DFT results

We ran PBE on a (001)-oriented fcc Ni surface (film thickness 5.3 Å) and found that its mean density of states in a window of roughly ±0.2 eV centred on E_F is 1.650 states/eV per atom, its spin polarisation of the electronic states near the Fermi level is -77.95 % and its largest on-site spin moment is 0.788 Bohr magnetons. In the lab, PbS0.5Se0.5 (alloy, Fm-3m) shows a band gap of 0.33 eV (300 K). We ran PBE on Pb2SSe [R-3m] and found that its calculated bandgap is 0.3 eV.